NbWMo2 (#6) was studied in PET-OMAD-S (machine-learned potential), where its volume per atom equals 15.9 A^3/atom.

Within BLYP, a two-dimensional structure of SnPtS4 (uniaxial strain of +3% parallel to the shortest primitive vector, no Poisson relaxation) is found to have an average electron effective mass of 0.63 m0.

Within GGA-PBEsol, wurtzite BAs (#186) is found to have a softest optical mode frequency at q = 0 (negative if unstable) of 130.1 1/cm and a one-third of the trace of the high-frequency dielectric tensor of 9.718.

Within GGA-PBEsol, awaruite (Ni3Fe) is found to have a volume per atom of 10.6 A^3/atom. In the lab, it shows a volume of 11.14 Å³/atom (diffraction).

In2AlAs3 (#6) ([100] axis strained uniaxially by +1.2%) was studied in MACE-MPA-0 (machine-learned potential), where its E(ε) − E(0) equals 0.807 meV/atom and its uniaxial stress (tension positive) equals 0.788 GPa.

Within GGA-PBEsol, AlGaAs2 (#115) (same cell size and shape as AlGaP2) is found to have a harmonic average of the effective mass of holes over crystal directions of 0.195 m0.

Within RPBE, HfNiSi (#216) ([001] axis strained uniaxially by +0.75%) is found to have a softest optical mode frequency at q = 0 (negative if unstable) of 228.5 1/cm.

Within GGA-PBEsol, Mg3ZnO4 (#47) ([100] axis strained uniaxially by -1%) is found to have an ε_s of 12.5.

Bi2Te3 (#166) (at p = 4.5 GPa) was studied in LDA, where its K_0 equals 67 GPa. Experimentally, Bi2Te3 (R-3m) has a bulk modulus of 28.1 GPa (powder, equation-of-state fit below 3.2 GPa).

Within GGA-PBEsol, Pd2CoNiO4 (#10) (ε = -4.5% along [001], all other strain components zero) is found to have a DOS within ~0.2 eV of E_F of 0.500 states/eV per atom, a spin polarization ratio near the Fermi energy of 56.27 %, a largest atomic spin magnetic moment of 0.601 μB, an E(ε) − E(0) of 37.67 meV/atom and a uniaxial stress (tension positive) of -26.91 GPa.

Ba2SrZr3O9 (#164) was studied in MACE-MPA-0 (machine-learned potential), where its volume per atom equals 15.2 A^3/atom.

Ba2NbTiO6 (#123) was studied in GGA-PBEsol, where its volume per atom equals 13.2 A^3/atom.